| Formula | Space group | System | Theory | Volume [Å³ per atom] | experiment |
|---|---|---|---|---|---|
| tetragonal HoOCl | P4/nmm | - | r2SCAN+rVV10 | 16.2 | volume 16.68 Å³/atom (diffraction) |
| triclinic La₂YB₃N₆ | P1̄ | - | r2SCAN+rVV10 | 12.0 | - |
| cubic Au₄S | P4̄3m | no spin | r2SCAN+rVV10 | 19.8 | - |
| monoclinic KNbSe₂ | P2₁/m | - | r2SCAN+rVV10 | 23.0 | KNbSe2 (P63/mmc): volume 22.34 Å³/atom (diffraction) |
| triclinic CsK₄BaMg₈Ga₈(NO)F₄₈·2H₂O | P1 | - | r²SCAN | 13.8 | - |
| monoclinic NiScAlS₄ | P2/m | - | r2SCAN+rVV10 | 20.3 | - |
| triclinic AgGa₂As | P1 | - | r2SCAN+rVV10 | 20.0 | - |
| ZrVZn | R3m | - | r²SCAN | 16.9 | - |
| tetragonal PdScTe₃ | P4mm | - | r2SCAN+rVV10 | 24.8 | - |
| triclinic Bi₂NiHfO₆ | P1̄ | - | r2SCAN+U+rVV10 | 14.5 | - |
| cubic Sr₄O₃ | Pm3̄m | - | r²SCAN | 20.5 | - |
| tetragonal ScTi₂VRu₈Ge₃As | P4/mmm | no spin | r²SCAN | 13.8 | - |
| orthorhombic Sr₂Bi₂O₇ | Imma | - | r2SCAN+rVV10 | 15.0 | - |
| monoclinic CaGaSb₂ | P2₁/m | - | r²SCAN | 27.0 | - |
| monoclinic FeSc₂Te₄ | P2/m | - | r2SCAN+rVV10 | 26.9 | - |
| orthorhombic VO(PO₄) | Cmcm | - | r²SCAN | 12.9 | VO(PO4) (Pnma): volume 11.87 Å³/atom (diffraction) |
| BiInNbTe5 | P-1 | - | r2SCAN+rVV10 | 33.2 | - |
| Li2CdGe | Fm-3m | - | r2SCAN+D4 | 16.0 | - |
| rhombohedral Mg₅VO₆ | R3̄m | - | r²SCAN | 9.4 | - |
| rhombohedral Na₂BiIO₆ | R3̄ | - | r2SCAN+rVV10 | 13.2 | - |
| hexagonal BaBe₂(BO₃)F₃ | P6₃ | - | r2SCAN+rVV10 | 11.5 | volume 11.75 Å³/atom (153 K, diffraction) |
| monoclinic B₁₇C₅ | C2 | - | r²SCAN | 7.1 | - |
| rhombohedral Sc₄As₃ | R3̄m | - | r2SCAN+rVV10 | 21.9 | - |
| PoTe2 | P-3m1 | - | r2SCAN+D4 | 35.8 | - |
| orthorhombic CaCuMn₂Tc₄O₁₂ | Immm | - | r2SCAN+U | 10.9 | - |
| orthorhombic Mn₃Pd | Immm | - | r²SCAN | 14.7 | - |
| monoclinic Ag₄NiTe₄ | P2₁/m | - | r2SCAN+rVV10 | 22.4 | - |
| cubic BBi | F4̄3m | - | r2SCAN+rVV10 | 20.5 | - |
| orthorhombic MnFe₃B₃ | Pnma | - | r²SCAN | 8.7 | - |
| Tm2OsTe | P63/mmc | - | GGA-PBEsol | 24.6 | - |
| hexagonal Zr₃BN₅ | P6̄2m | - | r²SCAN | 11.7 | - |
| Zn2In2Se5 | P3m1 | - | r2SCAN+rVV10 | 24.9 | - |